Calculated properties

r2SCAN+SOC predicts that the (010) face of GaAu<sub>2</sub>Te<sub>3</sub> (space group Cc) (film thickness 13.1 Å) has a vacuum work function of 5.05 eV.
r2SCAN predicts that Pt<sub>6</sub>Cr<sub>2</sub>B (space group Fm-3m) (remark: without LO-TO splitting) has a highest-frequency Γ mode without LO–TO splitting of 611 1/cm.
HSE06 predicts that W<sub>2</sub>B<sub>3</sub> (space group Imm2) has an average DOS within approximately ±0.4 eV of the Fermi level of 0.223 states/eV per atom.
HSE06+D3(BJ) gives Ge substituting for In in InAlSe3 (space group Cc) (1 in 6) (remark: doubtful: a hybrid seldom loses a moment, so this one has probably kept a false state from its start) a calculated largest eigenvalue gap in the neighborhood of the Fermi level of 1.112 eV, a calculated E<sub>LUMO</sub> − E<sub>HOMO</sub> of 0.000 eV, a total spin moment per cell of 0.000 μB and a largest local magnetic moment (spin contribution) of 0.000 μB.
HSE06 predicts that a V<sub>Al</sub><sup>×</sup> center (site 1 of 4) in Al<sub>8</sub>LaMg<sub>3</sub> (space group P3) (vs. pure elements, 36 atoms/cell) (remark: doubtful: it includes the strain energy of another functional's geometry) has a defect formation energy of 0.63 eV.
r2SCAN+rVV10+SOC predicts that PbSn<sub>5</sub>SiO<sub>8</sub> (space group Imm2) (distant dopant pair) has a calculated largest eigenvalue gap in the neighborhood of the Fermi level of 1.635 eV and a calculated E<sub>LUMO</sub> − E<sub>HOMO</sub> of 1.635 eV.
r2SCAN+rVV10 predicts that the (100) surface of Rb2PdH4 (space group I4/mmm) (15.0 Å film) has an electron affinity (EA) of 1.98 eV.
r2SCAN predicts that a (100) thin film of Y<sub>2</sub>MgS<sub>3</sub> (around 8 Å thick, {110} surface in the parent cubic setting, substitutional Sc on the outermost Y sites) has a vacuum work function of 2.97 eV.
HSE06 gives the (001) face of HgSnS<sub>2</sub> (space group P-1) (film thickness 9.2 Å) a valence band maximum below the vacuum level of 6.28 eV.
HSE06 gives a Zn<sub>Ag</sub> center (next to 4 Ag and 8 Au) in Ag<sub>3</sub>Au<sub>2</sub> (space group I4/mmm) (1 out of 15) (remark: doubtful: it includes the strain energy of another functional's geometry) a substitution energy of -0.38 eV.
HSE06 predicts that the (100) face of AuCsTe<sub>2</sub>Se (space group C2/c) (film thickness 9.7 Å) has a surface energy per unit area of 0.26 J m-2.
r2SCAN+rVV10 predicts that rhombohedral MnCoLa<sub>2</sub>O<sub>6</sub> (remark: doubtful: it includes the strain energy of another functional's geometry) has a ΔH<sub>f</sub> of -2.88 eV per atom.
HSE06 predicts that a Rh<sub>Cu</sub> center in roquesite (InCuS<sub>2</sub>) (1 out of 8) (remark: doubtful: the run may have ended in a false, metastable or unconverged electronic or spin state) has a calculated largest eigenvalue gap in the neighborhood of the Fermi level of 0.749 eV and a calculated E<sub>LUMO</sub> − E<sub>HOMO</sub> of 0.000 eV. When undoped InCuS2 (chalcopyrite, I-42d) is measured, the band gap is 1.53 eV (single crystal, 300 K, spectroscopic ellipsometry).
PBEsol predicts that Ca2TeF2 (space group Fmmm) (remark: doubtful: it relaxed to a cell whose proportions differ from the given one's by over 8%) has a single-crystal elastic constant C44 of 24.38 GPa, a ν<sub>VRH</sub> of 0.276, a longitudinal sound velocity v<sub>l</sub> (polycrystalline) of 4.850 km/s, an aggregate shear-wave velocity V<sub>S</sub> of 2.697 km/s and an elastic Debye temperature θ<sub>D</sub> of 334.8 K.
r2SCAN predicts that the (11-20) surface of Ni2CuAl2 (space group R3m) (9.3 Å film) has a mean distance to the closest neighbouring atom of 2.412 angstrom, a vertical distance between the film's topmost and bottommost nuclei of 8.305 angstrom and a separation of the closest pair of atoms of 2.308 angstrom.
PET-OMat-S (machine-learned potential) gives GaTi<sub>3</sub> (space group Pmmn) a cell volume per atom of 16.4 A^3/atom. As measured, GaTi3 (P63/mmc) has a volume of 16.54 Å³/atom (diffraction).
PBEsol predicts that Cr<sub>15</sub>Ge (space group Pm-3m) has a lattice constant a of 5.653 angstrom.
HSE06 predicts that IrNa<sub>2</sub>O<sub>4</sub> (space group C2/m) has a largest local magnetic moment (spin contribution) of 0.517 μB.
MS-PBEl gives an Al<sub>In</sub> center in InPt<sub>6</sub>Sc (space group P4/mmm) (1 out of 4) (remark: doubtful: it includes the strain energy of another functional's geometry) a substitution energy of -1.46 eV.
PBEsol+SOC predicts that the (100) surface of VPt7 (space group I4/mmm) (3.9 Å film) has a vacuum work function of 5.61 eV.
r2SCAN predicts that AlCuNiPt (space group Pmmm) has a lattice constant a of 3.516 angstrom, a unit cell dimension b of 3.757 angstrom and a unit cell dimension c of 3.803 angstrom.
r2SCAN+SOC predicts that Ga substituting for Al (site 1 of 5) in InAl5P4Sb2 (space group P3m1) (1 in 15) has an average DOS within approximately ±0.4 eV of the Fermi level of 0.098 states/eV per atom.
PBEsol predicts that a Vac<sub>Cs</sub><sup>×</sup> center (site 1 of 2) in VNaCs<sub>2</sub>F<sub>6</sub> (space group R-3m) (vs. pure elements, 40 atoms/cell) has a defect formation energy of 2.49 eV.
GAM predicts that the (100) face of CrNa<sub>3</sub>O<sub>4</sub> (space group I-42m) (film thickness 12.5 Å) has a total magnetic moment per atom of 0.12 Bohr magnetons per atom.
HISS predicts that scheelite-type MoBaO<sub>4</sub> (space group I4<sub>1</sub>/a) has a calculated min. direct gap of 6.473 eV. In experiments on it, the band gap is 4.43 eV (Urbach fit of absorption edge).
SevenNet-0 (machine-learned potential) predicts that CuAu<sub>3</sub> (space group R-3m) has a ΔH<sub>f</sub> of 0.00 eV per atom. Experimentally, CuAu3 (phase not stated) has a formation enthalpy of -16.1 kJ/mol, or -0.0417 eV/atom (298 K).
r2SCAN predicts that K2CdP2O7 (space group C2/c) has a lattice constant a of 9.774 angstrom, a unit cell dimension b of 5.561 angstrom, a unit cell dimension c of 12.79 angstrom and a lattice parameter β (conventional cell) of 106.9 °. In the lab, it shows a = 9.737, b = 5.548, c = 12.766 Å (single crystal, single-crystal diffraction, on the paper's own axes).
r2SCAN predicts that a V<sub>Ir</sub><sup>×</sup> center in IrFeO<sub>4</sub> (space group I4<sub>1</sub>md) (24-atom simulation cell) has an average DOS within approximately ±0.4 eV of the Fermi level of 0.339 states/eV per atom, a spin polarization ratio near the Fermi energy of 15.18 %, a total spin moment per cell of 0.980 μB and a largest local magnetic moment (spin contribution) of 2.198 μB.
DD-PBE0 gives a Cd<sub>Al</sub> center (site 2 of 2) in Al<sub>2</sub>B<sub>4</sub>N<sub>5</sub>As (space group R3) (1 out of 8) a calculated largest eigenvalue gap in the neighborhood of the Fermi level of 3.174 eV, a calculated E<sub>LUMO</sub> − E<sub>HOMO</sub> of 1.132 eV, a total spin moment per cell of 1 μB and a largest local magnetic moment (spin contribution) of 0.130 μB.
MGGAC gives the (0001) face of La<sub>2</sub>O<sub>3</sub> (space group R-3c) (film thickness 7.7 Å) a valence band maximum below the vacuum level of 3.55 eV.
PET-OMAD-S (machine-learned potential) predicts that the (11-20) face of ordered In<sub>0.5</sub>Al<sub>0.5</sub>Te (space group R3m) (film thickness 10.1 Å) has a surface energy per unit area of 0.30 J m-2.
PBEsol gives an Al<sub>Ga</sub><sup>×</sup> center (site 1 of 2) in AlGa<sub>2</sub>In<sub>4</sub>P<sub>7</sub> (space group R3m) (42-atom simulation cell) a calculated largest eigenvalue gap in the neighborhood of the Fermi level of 0.810 eV and a calculated E<sub>LUMO</sub> − E<sub>HOMO</sub> of 0.810 eV.